{"compound": "intermetallic Zr3PtNi2Zn3", "space_group": "P31m, No. 157", "method": "r²SCAN", "lattice parameter a [angstrom]": 6.957, "lattice constant c [angstrom]": 3.459}
{"compound": "intermetallic PtNi2Sn4", "space_group": "R-3m, No. 166", "method": "r2SCAN+rVV10", "DOS near EF (about ±0.2 eV) [states/eV per atom]": 0.320}
{"compound": "LaRu2Sb2", "system": "(101) film, about 8 Å thick (on the ordered crystal's own axes), with As for the outermost Sb", "method": "r²SCAN", "DOS near EF (about ±0.2 eV) [states/eV per atom]": 0.461, "spin polarization near EF [%]": -12.13, "largest on-site spin moment [μB]": 0.638}
{"compound": "ordered WS0.25Te1.75", "space_group": "P3m1, No. 156", "system": "I(Te) (site 1 of 7), 1 out of 28", "method": "r2SCAN+rVV10", "lattice parameter a [angstrom]": 3.493, "lattice constant c [angstrom]": 27.89, "average distance from the impurity site to the 3 nearest atoms [angstrom]": 2.760, "change in average atomic volume [%]": -0.114}
{"compound": "rocksalt lutetium monoselenide", "space_group": "Fm-3m, No. 225", "method": "vdW-DF-cx", "mean atomic volume [Å³/atom]": 21.9, "expt.": "volume = 21.67 Å³/atom (diffraction)"}
{"compound": "YPt2B", "space_group": "P3212", "system": "Al substituting for Pt, 1 in 18", "method": "HSE06", "remark": "doubtful: it includes the strain energy of another functional's geometry", "energy of substitution [eV]": 2.49}
{"compound": "strontium nickel oxide Sr4NiO6", "space_group": "R-3c, No. 167", "system": "V(Ni)^{×}, 44-atom simulation cell", "method": "mTASK", "net μ_spin per cell [μB]": 4, "largest on-site spin moment [μB]": 0.495}
{"compound": "A-type gadolinium oxide", "method": "r²SCAN", "largest on-site spin moment [μB]": 6.750}
{"compound": "alpha-SrSiO3", "space_group": "C2/c", "system": "Ag substituting for Sr (site 2 of 2), 1 in 6", "method": "HSE06", "lattice parameter a [angstrom]": 12.32, "cell length b [angstrom]": 6.988, "lattice constant c [angstrom]": 11.05, "average distance from the impurity site to the 8 nearest atoms [angstrom]": 2.603, "change in average atomic volume [%]": -2.504}
{"compound": "intermetallic MgMo4Ir5", "space_group": "P4/mmm, No. 123", "system": "V(Ir)^{×} (site 3 of 3), supercell size: 40 atoms, reference: pure elements", "method": "TM", "remark": "doubtful: it includes the strain energy of another functional's geometry", "E_f [eV]": 3.83}
{"compound": "iron nickel sulfide FeNi2S4", "space_group": "I4_1/amd, No. 141", "system": "Ge(Ni), 1 out of 8", "method": "PBEsol", "DOS near EF (about ±0.4 eV) [states/eV per atom]": 0.564}
{"compound": "W2Mo3S4Se6", "space_group": "Cm", "system": "sheet, 2 layers", "method": "rVV10", "remark": "doubtful", "ionization potential (IP) [eV]": 5.26}